{"compound": "wolframite-type nickel(II) tungstate", "system": "-0.75% biaxial strain in the (010) plane", "measured": "unstrained NiWO4 (P2/c): volume 10.65 Å³/atom (diffraction)", "method": "GGA-PBEsol", "remark": "not the ground state", "mean atomic volume [A^3/atom]": 10}
{"compound": "YZnGa", "space_group": "P63mc", "method": "MS-B86bl", "mean atomic volume [A^3/atom]": 20}
{"compound": "Th2N2Se", "space_group": "No. 164", "system": "+2% uniaxial strain along [1-100]", "method": "PBEsol+SOC", "mean atomic volume [A^3/atom]": 20}
{"compound": "Al3NP2", "space_group": "P3m1", "system": "-3% biaxial strain in the (0001) plane", "method": "HSE", "mean atomic volume [A^3/atom]": 16}
{"compound": "Rb-Li-Bi compound RbLi2Bi", "space_group": "No. 59", "method": "HSE", "mean atomic volume [A^3/atom]": 31}
{"compound": "V2Mn", "space_group": "I4/mmm", "method": "r2SCAN+rVV10", "mean atomic volume [A^3/atom]": 12}
{"compound": "Mn-Co-Zn compound MnCoZn4", "space_group": "No. 123", "system": "-1% uniaxial strain along [100]", "method": "GGA-PBEsol", "mean atomic volume [A^3/atom]": 13}
{"compound": "MgZrSb", "space_group": "P4/nmm", "method": "rev-vdW-DF2", "mean atomic volume [A^3/atom]": 23}